GW (G₀W₀@PBEsol) gives the (010) surface plane of In3GaPAs3 in Cm (6.3 Å thick film) a theoretical smallest direct gap of 1.673 eV. r2SCAN predicts that the (11-20) surface plane of MgSnF6 in R-3 (8.0 Å thick film) has a theoretical smallest direct gap of 5.719 eV. HSEsol gives the (11-20) surface plane of CsSrBr3 in R3c (12.5 Å thick film) a theoretical smallest direct gap of 5.239 eV. HSEsol gives the (100) surface plane of Li2MgTiO4 in I-4m2 (8.1 Å thick film) a theoretical smallest direct gap of 4.893 eV. HISS predicts that the (11-20) surface plane of BaPtTeO6 in P312 (5.3 Å thick film) (remark: doubtful: the cells may differ in a second way, such as a distortion that only some of them made, so their differences needn't come from the stated change) has a theoretical smallest direct gap of 2.407 eV. PBEsol gives AgBO2 in C2/c a theoretical smallest direct gap of 1.821 eV. LDA gives the (001) surface plane of BaNCOI in Pnma (17.7 Å thick film) a theoretical smallest direct gap of 3.820 eV. HSE06 gives the (010) surface of ZnBi2O4 in C2/m (3.4 Å film) a theoretical smallest direct gap of 3.557 eV. sX-LDA gives B2PSb in R3m a theoretical smallest direct gap of 1.324 eV. r²SCAN+rVV10 gives the (010) surface of Cu2GeS3 in Cmc21 (9.6 Å film) a theoretical smallest direct gap of 0.865 eV. Experimentally, bulk Cu2GeS3 (Cc) has a band gap of 1.65 eV (powder, 295 K, quantum-efficiency edge). HSE06 gives the (110) surface of Ti2Pt2GaSb in I-42d (10.7 Å film) a theoretical smallest direct gap of 0.298 eV. rSCAN predicts that a sheet of Ge2STe in Pmc21 (4 layers) has a theoretical smallest direct gap of 0.562 eV.